First-principles data

- Ti2RuMo in P4/mmm: LDA lowest optical phonon at the zone centre (negative if imaginary) 146.3 cm⁻¹
- TaNbIr6 in Fm-3m: GGA-PBEsol density 20.23 g/cm³, mean distance to the nearest neighbour 2.746 Å, lattice constant a 7.768 Å, mean distance from Ta to its 12 nearest neighbours 2.746 Å, mean distance from Nb to its 12 nearest neighbours 2.746 Å
- Pt3Ir in P-6m2: GGA-PBEsol volume 14.9 Å³/atom
- rhombohedral BaTiO3 in R3m, +1.5% biaxial strain in the (0001) plane, other dimensions held: rigid-ion Morse (force field) (remark: doubtful) energy relative to the unstrained cell 7.033 meV/atom, mean in-plane stress, positive in tension 5.685 GPa
- CsCl-type MgRh in Pm-3m: LDA volume 14.2 Å³/atom [observed: volume = 14.88 Å³/atom (diffraction)]
- 1T-PdTe2, under an applied pressure of 1 GPa: WC+SOC calculated band gap 0.00 eV [observed: PdTe2 (C6, P-3m1) at ambient pressure: band gap = 0 eV (a metal, no gap)]
- tetragonal rutile SnO2: GGA-PBEsol elastic constant C33 406.0 GPa, elastic constant C44 89.66 GPa, Poisson's ratio (Hill average) 0.301 [observed: C33 = 449.6 GPa (single crystal), C44 = 103.1 GPa (cassiterite (rutile structure), 298 K), Poisson's ratio = 0.29 (298 K)]
- Ga3P2Sb in #119: PET-OMat-S (machine-learned potential) mean lattice thermal conductivity at 300 K 19.41 W/(m K), lattice thermal conductivity across the c axis at 300 K 22.53 W/(m K), mean lattice thermal conductivity at 300 K with a single isotope of each element 20.01 W/(m K)